Computed values

Task: estimate the PET-OMat-S (machine-learned potential) result for Ba2ZrTiO6 (P4/mmm) (-0.75% biaxial strain in the (001) plane).
Answer: V/N 14.0 Å³ per atom

Task: estimate the PBEsol result for NiPt (Pm-3m).
Answer: V/N 12.7 Å³ per atom

Q: What does SevenNet-0 (machine-learned potential) give for Sn8S2Se3Te3 (Pmm2) (-1% biaxial strain in the (010) plane)?
A: The V/N is 29.6 Å³ per atom.

Task: estimate the rigid-ion Morse (force field) result for MgZnO2 (C2/m) (+2% uniaxial strain along [001]).
Answer: V/N 9.4 Å³ per atom

Task: estimate the PET-MAD-S 1.6+D3(BJ) (machine-learned potential) result for zinc metavanadate (C2) (P = 20 GPa).
Answer: V/N 9.5 Å³ per atom
In experiments on ZnV2O6 (C2) at ambient pressure, the volume is 11.07 Å³/atom (diffraction).

Task: estimate the PET-OMat-S (machine-learned potential) result for CoNiSn2 (Pnnm).
Answer: V/N 17.3 Å³ per atom

Task: estimate the PBE result for Hg3S2Se (P3m1) (P = 4 GPa).
Answer: V/N 26.3 Å³ per atom

Task: estimate the PET-MAD-S 1.6 (machine-learned potential) result for In2O (Pn-3m).
Answer: V/N 20.7 Å³ per atom

Task: estimate the PET-OMat-S (machine-learned potential) result for V3CrO8 (C2/m) (biaxial ε∥ = -1.5%, (100) plane).
Answer: V/N 10.2 Å³ per atom

Task: estimate the r2SCAN result for B1 cesium fluoride (P = 1 GPa).
Answer: V/N 26.3 Å³ per atom
Experimentally, CsF (Fm-3m) at ambient pressure has a volume of 27.11 Å³/atom (diffraction).

Q: What does PBE give for YHfNbAl (Pmm2)?
A: The V/N is 21.6 Å³ per atom.

Task: estimate the PBEsol result for TaNbAsP (Imm2) (-0.8% uniaxial strain parallel to [010]).
Answer: V/N 16.2 Å³ per atom